Computed values

[HSE06] InGaN2 (space group R3m): calculated minimum direct band gap = 1.255 eV [lab value: In0.5Ga0.5N (alloy, wurtzite, P63mc): band gap = 1.75 eV (film, 295 K, optical absorption)]
[r2SCAN] K5PS (space group P4/mmm): effective mass of electrons = 0.26 m0
[Stillinger-Weber (force field)] Hg2Cd3S4Se (space group R3m) (remark: without LO-TO splitting): top zone-centre optical mode = 375 1/cm
[PBEsol+DMFT] nickel(II) telluride (space group Cmcm), in the PtTe lattice: largest long-lived d-shell local moment in the paramagnetic state = 0.163 Bohr magnetons, maximum instantaneous local moment of a d shell = 1.004 Bohr magnetons, QP mass enhancement = 1.647
[optPBE-vdW] fluorite-type nickel disilicide, +2.25% (110) biaxial strain: wavenumber of the lowest-lying optical phonon at the Brillouin zone centre (negative if imaginary) = 253.2 1/cm
[PBEsol] ZrSiNbN3 (space group P3m1) (remark: without LO-TO splitting): top zone-centre optical mode = 705 1/cm
[r2SCAN+SOC] MgCd2Zn2Te5 (space group I-4m2): enthalpy of formation = -0.6 eV atom⁻¹
[PET-MAD-S 1.6 (machine-learned potential)] Ba3Sr (space group P4/mmm): enthalpy of formation = 0.0 eV atom⁻¹
[HSE06] RbMg4Sb3 (space group P4/mmm), at 2 GPa: cell length a = 4.626 Å, c lattice constant = 10.89 Å, volumetric mass density = 3.905 g/cc, mean NN distance = 2.943 Å, d_min(Sb–first shell) = 2.790 Å, maximum distance from Sb to its first-shell neighbors = 2.935 Å
[HSEsol] RaCu2Cl6 (space group Immm), in the RaAg2Cl6 lattice (remark: doubtful: it relaxed to a cell whose proportions differ from the given one's by over 8%): calculated bandgap = 0.0 eV
[PET-MAD-S 1.6 (machine-learned potential)] Hg4S3Se (space group I4/mmm): K0 = 68 GPa
[optPBE-vdW] Hf3Ag (space group P4/mmm) (remark: doubtful): average electron speed at the Fermi level = 2.579 10⁵ m/s
[PET-MAD-S 1.6 (machine-learned potential)] MgZnO2 (space group Cmmm), at 4.5 GPa: lattice thermal conductivity at 300 K, averaged over x, y and z = 24.59 W/m·K, mean κ_lat of the monoisotopic crystal at T = 300 K = 26.20 W/m·K
[r2SCAN] Sc6CuAuIn4 (space group I4/mmm), +3% biaxial strain in (001), no Poisson relaxation: density of electronic states g(E) within roughly 0.4 eV on either side of the Fermi level = 0.733 states/eV per atom, total energy per atom referenced to zero strain = 18.17 meV/atom, average in-plane normal stress (+ tensile, − compressive) = 4.412 GPa
[r2SCAN] ScAl4AgSe8 (space group R3m): V/N = 23 Å^3/atom
[r2SCAN+rVV10] HfZnNi (space group I4mm): ab-plane ρ × λ = 18.78 10⁻¹⁶ Ω m², c-axis resistivity scaling figure of merit (ρ0λ) = 28.89 10⁻¹⁶ Ω m²